First-principles data

[SevenNet-0 (machine-learned potential)] ZnNa₂ (I4/mcm): mean atomic volume = 26.9 Å^3/atom
[PET-OMAD-S (machine-learned potential)] ScLu₂Mg₃ (P3̄m1): mean atomic volume = 24.0 Å^3/atom
[PBE] GaSc₂N₃ (P3̄m1): mean atomic volume = 10.9 Å^3/atom
[PET-MAD-S 1.6 (machine-learned potential)] ordered Ta₀.₅Nb₀.₅Si (P6̄m2): mean atomic volume = 20.8 Å^3/atom
[PBEsol] zincite (ZnO), pressure: 8 GPa: mean atomic volume = 11.3 Å^3/atom; vs lab value: ZnO (P63mc) at ambient pressure: volume 11.90 Å³/atom (298 K, diffraction)
[r2SCAN] NiAs-type CuSn, uniaxially strained by +2% along [0001]: mean atomic volume = 18.8 Å^3/atom; vs lab value: unstrained CuSn (P63/mmc): volume 19.33 Å³/atom (diffraction)
[PBEsol] ordered Ga₀.₅Sc₀.₅N (R3̄m): mean atomic volume = 10.3 Å^3/atom
[LDA] half-Heusler SnNiTi: mean atomic volume = 16.4 Å^3/atom; vs lab value: volume 17.44 Å³/atom (diffraction)
[PET-OMat-S (machine-learned potential)] O3-NaScO2 (R-3m): mean atomic volume = 12.0 Å^3/atom; vs lab value: volume 11.77 Å³/atom (diffraction)
[MEAM (force field)] wurtzite SiC, -1.6% (112̄0) biaxial strain: mean atomic volume = 10.1 Å^3/atom; vs lab value: unstrained SiC (P63mc): volume 10.34 Å³/atom (diffraction)
[PBEsol] LaAuGe (P63mc): mean atomic volume = 23.0 Å^3/atom; vs lab value: volume 23.45 Å³/atom (diffraction)
[GFN1-xTB (tight binding)] Si-I: mean atomic volume = 22.0 Å^3/atom; vs lab value: volume 20.02 Å³/atom (300 K, diffraction)